First-principles data

Q: What does HISS give for the Ti5WZn2(100) surface [I4/mmm] (4.5 Å film)?
A: The theoretical band-gap energy is 0.00 eV.

Task: estimate the HSE06 hybrid DFT result for BaTiV2O8 [P-3m1].
Answer: theoretical band-gap energy 3.83 eV

Task: estimate the HISS result for the thortveitite-type calcium pyroarsenate(110) surface (16.6 Å film) (remark: doubtful: the cells may differ in a second way, such as a distortion that only some of them made, so their differences needn't come from the stated change).
Answer: theoretical band-gap energy 6.69 eV

Task: estimate the HSE06 hybrid DFT result for Sc4P2SbAsO16 [Immm].
Answer: theoretical band-gap energy 2.80 eV

Q: What does PBEsol+DMFT give for MnGeCl4 [C2/m]?
A: The theoretical band-gap energy is 3.76 eV.

Q: What does HSE06 hybrid DFT give for the LiTlZnSe2(010) surface [C2/m] (6.2 Å film)?
A: The theoretical band-gap energy is 2.50 eV.

Task: estimate the TASK result for the rubidium metaphosphate(001) surface [P21/c] (12.0 Å film) (remark: doubtful: the result may have an error that comes from the set-up or the analysis).
Answer: theoretical band-gap energy 6.47 eV

Q: What does HSE06 hybrid DFT give for the PbTe2(100) surface [I4/mcm] (13.8 Å film)?
A: The theoretical band-gap energy is 0.45 eV.

Q: What does HSE06 hybrid DFT give for the Ta2WCu(110) surface [P4/mmm] (6.9 Å film)?
A: The theoretical band-gap energy is 0.00 eV.

Task: estimate the HSE06 hybrid DFT result for the In2GaP2As(010) surface [Cm] (4.1 Å film).
Answer: theoretical band-gap energy 2.41 eV

Task: estimate the HISS result for a (100)-oriented film of iron digermanide (about 9 Å thick).
Answer: theoretical band-gap energy 0.00 eV

Q: What does HISS+SOC give for the Cd3STe2(100) surface [Imm2] (11.1 Å film)?
A: The theoretical band-gap energy is 2.34 eV.

Task: estimate the HSE12 result for MnFe2Co8Ni [Cmm2].
Answer: theoretical band-gap energy 0.00 eV

Task: estimate the r2SCAN meta-GGA result for the MgPd3Cu2(10-10) surface [P-3m1] (3.7 Å film).
Answer: theoretical band-gap energy 0.00 eV

Task: estimate the HSE12s result for Ti3Nb3Ge2Si [P-62m].
Answer: theoretical band-gap energy 0.00 eV

Q: What does HSE06 hybrid DFT give for the zircon-type holmium arsenate(110) surface (5.0 Å film)?
A: The theoretical band-gap energy is 5.32 eV.

Task: estimate the DFT-LDA result for Mg2Zn8Se2Te5S3 [Pm].
Answer: theoretical band-gap energy 0.63 eV

Task: estimate the mBJ result for Sn3Si2CGe4 [C2].
Answer: theoretical band-gap energy 0.58 eV

Task: estimate the rSCAN result for Li3AgO4 [Pmmm].
Answer: theoretical band-gap energy 0.00 eV

Task: estimate the r2SCAN meta-GGA result for the Ni2AuCuSn4(10-10) surface [P-3m1] (10.5 Å film).
Answer: theoretical band-gap energy 0.00 eV

Task: estimate the HSE06 hybrid DFT result for the Sr3RuC4(010) surface [C2/m] (7.5 Å film).
Answer: theoretical band-gap energy 0.00 eV

Q: What does HISS give for MgMo4Ir5 [P4/mmm]?
A: The theoretical band-gap energy is 0.00 eV.

Task: estimate the GGA-PBEsol result for ScMn2C2 [Fddd].
Answer: theoretical band-gap energy 0.00 eV

In the lab, EuIn2Ir4Ge4 (I-42m) shows a band gap of 0.26 eV (optical).
Task: estimate the HSE06 hybrid DFT result for EuIn2Ir4Ge4 [I-42m] (remark: doubtful).
Answer: theoretical band-gap energy 0.45 eV

Q: What does r²SCAN+rVV10 give for the RbMgMnCl6(100) surface [C2] (9.8 Å film)?
A: The theoretical band-gap energy is 0.79 eV.

Q: What does r2SCAN meta-GGA give for the (110) surface of ScZrRh2 [Fm-3m] (4.6 Å film)?
A: The theoretical band-gap energy is 0.00 eV.

Task: estimate the HSE06 hybrid DFT result for the La3Si2C2(100) surface [I4/mmm] (7.6 Å film).
Answer: theoretical band-gap energy 0.00 eV

Q: What does HSE06 hybrid DFT give for the Nb2Ru6B(111) surface [Fm-3m] (13.6 Å film)?
A: The theoretical band-gap energy is 0.00 eV.

Q: What does r2SCAN meta-GGA give for Ca3RhIn3Ge2 [P-62m]?
A: The theoretical band-gap energy is 0.00 eV.

Task: estimate the r2SCAN meta-GGA result for Ti2NbSi2 [P4/mbm].
Answer: theoretical band-gap energy 0.00 eV

Q: What does HSE06 hybrid DFT give for ZnGa2SeTe3 [P1]?
A: The theoretical band-gap energy is 1.83 eV.

Task: estimate the HSE12s result for the Hg2SeTe(100) surface [Pmn21] (13.4 Å film).
Answer: theoretical band-gap energy 1.03 eV